First-principles data

Q: What does DFT (PBEsol) give for Hf4Zr4CN7 (space group Amm2) (P = 5 GPa)?
A: The volume is 11.5 Å³ per atom.

Task: estimate the PBE+D3(BJ) result for Sn2GeSe6 (space group C2/m) (+2.4% biaxial strain parallel to (001)).
Answer: volume 25.3 Å³ per atom

Task: estimate the DFT (PBE) result for HZO (space group Cmmm).
Answer: volume 12.8 Å³ per atom

Q: What does DFT (PBEsol) give for Al5Cu (space group Amm2)?
A: The volume is 15.4 Å³ per atom.

Q: What does PBE+D3(BJ) give for In3GaSe3S (space group P3m1) (+1.6% uniaxial strain along [11-20])?
A: The volume is 27.4 Å³ per atom.

Q: What does PET-OMat-S+D3(BJ) (machine-learned potential) give for Ga4Sb3Bi (space group Cc)?
A: The volume is 29.6 Å³ per atom.

Task: estimate the DFT (PBEsol) result for simple cubic germanium.
Answer: volume 19.0 Å³ per atom
In the lab, Ge (Fd-3m) shows a volume of 22.63 Å³/atom (diffraction).

Q: What does PET-OMAD-S (machine-learned potential) give for monoclinic InGaO3 (space group C2/m)?
A: The volume is 12.4 Å³ per atom.
Measurements on InGaO3 (P63/mmc) find a volume of 11.42 Å³/atom (diffraction).

Q: What does DFT (PBE) give for TiHfLaLiO6 (space group F-43m)?
A: The volume is 12.7 Å³ per atom.

Task: estimate the GFN1-xTB (tight binding) result for MoW2NbS8 (space group P3m1) (-1% biaxial strain parallel to (0001)) (remark: doubtful: it relaxed to a cell whose proportions differ from the given one's by over 8%).
Answer: volume 16.7 Å³ per atom

Task: estimate the DFT (PBE) result for TaVN2 (space group Amm2) (-0.8% biaxial strain in the (001) plane).
Answer: volume 9.8 Å³ per atom

Q: What does r2SCAN meta-GGA give for ZrSi4GeN8 (space group I-4) (-1.6% biaxial strain parallel to (001))?
A: The volume is 10.7 Å³ per atom.

Q: What does r2SCAN meta-GGA give for Ge2N2O (space group Cmc21) (uniaxial strain ∥ [001]: -1.5%)?
A: The volume is 13.7 Å³ per atom.
Experiment gives unstrained Ge2N2O (Cmc21) a volume of 13.68 Å³/atom (diffraction).

Task: estimate the DFT (PBE) result for zirconium nitride (space group P63/mmc) (-1.5% biaxial strain parallel to (0001)).
Answer: volume 11.9 Å³ per atom
In the lab, unstrained ZrN (Fm-3m) shows a volume of 11.99 Å³/atom (diffraction).

Q: What does PET-MAD-S 1.6 (machine-learned potential) give for AgInTe2 (space group P-4m2)?
A: The volume is 34.0 Å³ per atom.
When AgInTe2 (I-42d) is measured, the volume is 33.02 Å³/atom (diffraction).

Q: What does PET-OMat-S (machine-learned potential) give for SrB6 (space group Pm-3m)?
A: The volume is 10.5 Å³ per atom.

Task: estimate the r2SCAN meta-GGA result for TiHf3N4 (space group Pmm2) (uniaxial strain ∥ [001]: -1.5%).
Answer: volume 11.0 Å³ per atom

Q: What does DFT (PBEsol) give for AlGa3PAs3 (space group Pm)?
A: The volume is 22.1 Å³ per atom.

Task: estimate the DFT (PBEsol) result for Al2GaBAs4 (space group Cm).
Answer: volume 20.4 Å³ per atom

Task: estimate the DFT (PBE) result for Pt6Ge2Si (space group P-62m) (+1% uniaxial strain along [1-100]).
Answer: volume 15.5 Å³ per atom

Q: What does DFT (PBEsol) give for SnAuMgLi (space group F-43m)?
A: The volume is 18.0 Å³ per atom.
When it is measured, the volume is 16.89 Å³/atom (diffraction).

Q: What does PET-MAD-S 1.6 (machine-learned potential) give for tetragonal tungsten trioxide (space group P4/ncc)?
A: The volume is 13.6 Å³ per atom.
In the lab, it shows a volume of 13.74 Å³/atom (diffraction).

Task: estimate the PET-OMat-S (machine-learned potential) result for IrPtCo2Si4 (space group Pm).
Answer: volume 13.3 Å³ per atom

Q: What does non-SCC DFTB (tight binding) give for α-quartz silica (space group P3121) (-3% biaxial strain parallel to (0001))?
A: The volume is 11.6 Å³ per atom.
In the lab, unstrained SiO2 (P3221) shows a volume of 13.03 Å³/atom (diffraction).

Q: What does PET-OMAD-S (machine-learned potential) give for potassium hexafluorohafnate (space group C2/c) (+1% biaxial strain parallel to (001))?
A: The volume is 14.4 Å³ per atom.

Q: What does DFT (PBE) give for LiZn4PBi2 (space group P4/mmm) (P = 3 GPa)?
A: The volume is 25.8 Å³ per atom.

Task: estimate the PET-OMat-S (machine-learned potential) result for Ti3Hf2B2C3 (space group Cm) (+1% biaxial strain parallel to (010)).
Answer: volume 11.9 Å³ per atom

Task: estimate the SevenNet-0 (machine-learned potential) result for Ga3LuO6 (space group Cm).
Answer: volume 12.1 Å³ per atom

Task: estimate the PET-MAD-S 1.6 (machine-learned potential) result for GeSi7 (space group I-42m).
Answer: volume 20.5 Å³ per atom

Q: What does DFT (PBEsol) give for NbTiSr2O6 (space group P4/mmm) (+1.2% biaxial strain parallel to (110))?
A: The volume is 12.6 Å³ per atom.

Task: estimate the DFT (PBE) result for Ba2CdGeO5 (space group Pmm2) (at 6 GPa).
Answer: volume 16.2 Å³ per atom

Task: estimate the DFT-LDA result for AuLi2F5 (space group Cmcm) (remark: doubtful: it relaxed to a cell whose proportions differ from the given one's by over 8%).
Answer: volume 12.9 Å³ per atom